Calculated properties

## MoPt2-type VPt2(110) surface, d_slab = 8.9 Å
PW91+SOC results
remark: doubtful: it includes the strain energy of another functional's geometry
surface energy per unit area: 1.92 J m⁻²

## TaWCO (P3m1)
DFT (PBE) results
ΔHf: -0.50 eV/atom

## TiGeSi(100) surface (C2/c), d_slab = 6.4 Å
SevenNet-0 (machine-learned potential) results
surface energy per unit area: 1.16 J m⁻²

## alpha-silicon nitride (P31c)
DFT-LDA results
computed band-gap energy: 4.58 eV
measured: optical gap = 5.6 eV (powder, diffuse reflectance edge)

## SnO2 (I-42d), neutral Sn vacancy, 24-atom cell
HSE06 hybrid DFT results
computed maximum bandgap in the neighbourhood of the Fermi energy: 2.438 eV
computed energy gap between occupied and unoccupied states: 2.438 eV
net spin magnetization integrated over the cell: 4 μ_B
largest atomic spin magnetic moment: 0.880 μ_B
measured: undoped SnO2 (rutile, P42/mnm): band gap = 3.5 eV

## ordered InP0.25As0.75 (R3m), neutral In vacancy (VIn) (site 3 of 4), 32-atom simulation cell, with respect to the elemental phases
DFT (PBEsol) results
energy of formation: 3.75 eV

## NbSiC2 (P63mc)
SevenNet-l3i5 (machine-learned potential) results
B0: 200 GPa

## RbLaF4 (R-3m)
DFT-LDA results
computed Eg^dir: 6.649 eV

## aluminum nitride, C incorporated on the N sublattice (CN), 1 of 18 replaced
rSCAN results
computed maximum bandgap in the neighbourhood of the Fermi energy: 3.747 eV
computed energy gap between occupied and unoccupied states: 0.719 eV
measured: undoped AlN (P63mc): band gap = 6.0 eV (direct)

## LiI (Fm-3m), (001) surface, 11.8 Å film
DFT (PBEsol) results
electron affinity: 1.78 eV
measured: LiI (Fm-3m): electron affinity = 1.4 eV

## ordered BaZr0.5Ti0.5O3 (Fm-3m), neutral O vacancy (VO), 40-atom simulation cell, with respect to the elemental phases
DFT (PBEsol) results
energy of formation: 5.95 eV

## Ga4Al2As3P3 (P1)
GFN1-xTB (tight binding) results
B0: 62 GPa